In$_{2}$Mn$_{2}$O$_{7}$ [No. 227], spins ferromagnetic by LDA+U -> magnetic moment 0.55 μ_B/atom
Ca$_{2}$LaFeO$_{6}$ [No. 148], on the lattice of Sr2LaFeO6 by PW91+U -> magnetic moment 0.30 μ_B/atom
CrPO$_{5}$ [No. 85] by GGA-PBEsol -> magnetic moment 0.14 μ_B/atom
inverse trirutile Cr$_{2}$TeO$_{6}$, +0.75% biaxial strain in the (001) plane by LDA+U (remark: not the ground state) -> magnetic moment 0.67 μ_B/atom
MnFeGe [No. 194], +1% biaxial strain in the (0001) plane, other dimensions held by DFT-LDA -> magnetic moment 0.85 μ_B/atom
Co5PdNi4 [P3m1], -1.5% biaxial strain in the (0001) plane by GGA-PBEsol -> magnetic moment 1.10 μ_B/atom
Zr$_{3}$Mn$_{3}$Bi$_{2}$ [No. 155], spins ferromagnetic by GGA-PBE -> magnetic moment 0.76 μ_B/atom
RuCo3Si4 [R3], +0.5% uniaxial strain along [1-100] by revPBE -> magnetic moment 0.11 μ_B/atom
B2 NiMn [No. 221] by GGA-PBE -> magnetic moment 2.21 μ_B/atom
CoPd4Al2 [Pnma] by GGA-PBE -> magnetic moment 0.24 μ_B/atom
EuIrIn [No. 62] by PBE+U -> magnetic moment 2.35 μ_B/atom
Mg$_{2}$FeNb$_{2}$O$_{8}$ [No. 15] by PBE+U -> magnetic moment 0.31 μ_B/atom
BaSrHfRuO$_{6}$ [No. 216] by GGA-PBE -> magnetic moment 0.20 μ_B/atom
WMn [No. 166] by GGA-PBEsol (remark: not the ground state; doubtful) -> magnetic moment 0.55 μ_B/atom
CdPb$_{3}$Cu$_{2}$O$_{6}$ [No. 99] by rev-vdW-DF2 -> magnetic moment 0.02 μ_B/atom
Sr$_{2}$TiMnO$_{6}$ [No. 123], +2% uniaxial strain along [100] by LAK (remark: not the ground state) -> magnetic moment 0.30 μ_B/atom
MnPd$_{2}$ [No. 62], +1.5% uniaxial strain along [001], other dimensions held by GGA-PBE -> magnetic moment 0.00 μ_B/atom
Ba$_{2}$MgFe$_{4}$Sn$_{4}$ [No. 63] by GGA-PBE -> magnetic moment 0.85 μ_B/atom
Ru3Ir2Co [P-3m1], +1.5% uniaxial strain along [0001], other dimensions held by GGA-PBE -> magnetic moment 0.22 μ_B/atom
Ca$_{3}$ZrOsO$_{7}$ [No. 107] by optB88-vdW -> magnetic moment 0.00 μ_B/atom
FeCo2Pt [Fm-3m], on the lattice of FeCo2Ge by GGA-PBE -> magnetic moment 1.63 μ_B/atom
LiSnV$_{2}$F$_{9}$ [No. 15] by PBE+U -> magnetic moment 0.31 μ_B/atom
GdAgS2 [R3m], -3.6% biaxial strain in the (0001) plane by DFT-LDA -> magnetic moment 1.74 μ_B/atom
Fe3Co5 [Pmm2] by GGA-PBE -> magnetic moment 2.09 μ_B/atom
Nd2CuO4 [I4/mmm], +4.5% uniaxial strain along [100], other dimensions held by GGA-PBEsol -> magnetic moment 0.81 μ_B/atom
Sr3IrMnO7 [I4mm] by PBE+U -> magnetic moment 0.32 μ_B/atom
CaLaVO$_{4}$ [No. 39] by PBE+U -> magnetic moment 0.29 μ_B/atom
NaFeO$_{2}$ [No. 12] by r²SCAN (remark: doubtful) -> magnetic moment 0.00 μ_B/atom [measured: NaFeO2 (R-3m): saturation moment per atom = 1.25 μB (in a saturating field, pulsed-field magnetization to 25 T)]
NiPt$_{2}$ [No. 225] by revPBE -> magnetic moment 0.61 μ_B/atom
MnWB2 [Amm2] by revPBE -> magnetic moment 0.50 μ_B/atom
Ta3NiGa2B [Fd-3m] by GGA-PBE -> magnetic moment 0.00 μ_B/atom
Gd$_{12}$Fe$_{6}$Sn [No. 204] by PBE+U -> magnetic moment 4.23 μ_B/atom